IrScSbTe5 (space group No. 11) by r²SCAN -> calculated band gap 0.00 eV
BiInO3 (space group Pna21) by r2SCANh -> calculated band gap 4.19 eV
BiOF (space group No. 57) by HSE -> calculated band gap 4.41 eV; vs expt.: BiOF (P4/nmm): band gap = 3.6 eV (approximate value)
Sc2GeTe (space group No. 166) by HSE06 with spin-orbit coupling -> calculated band gap 0.00 eV
Ni5FeGe3 (space group No. 62) by r²SCAN -> calculated band gap 0.00 eV
Mn4Tl4KCs7Br8Cl16 (space group No. 5) by HSE -> calculated band gap 0.80 eV
WSnSr2O6 (space group No. 2) by r²SCAN -> calculated band gap 1.77 eV
BeW2CN2 (space group R3m) by r²SCAN -> calculated band gap 0.00 eV
MnCaO3 (space group No. 62) by HSE -> calculated band gap 2.59 eV; vs expt.: band gap = 1.55 eV (onset of optical conductivity)
PO (space group No. 64) by r2SCAN+rVV10 -> calculated band gap 0.76 eV
VCaO3F (space group No. 12) by r²SCAN -> calculated band gap 3.67 eV
VZnCuO4 (space group No. 24) by r2SCAN+U+rVV10 -> calculated band gap 1.63 eV
MnCrTa2N2 (space group P4mm) by GGA-PBEsol -> calculated band gap 0.00 eV
Al2BeGeN4 (space group No. 7) by G0W0 with spin-orbit coupling -> calculated band gap 6.01 eV
MnGaB (space group C2/m) by r²SCAN -> calculated band gap 0.00 eV
TiMo6Mn (space group R-3m) by r²SCAN -> calculated band gap 0.00 eV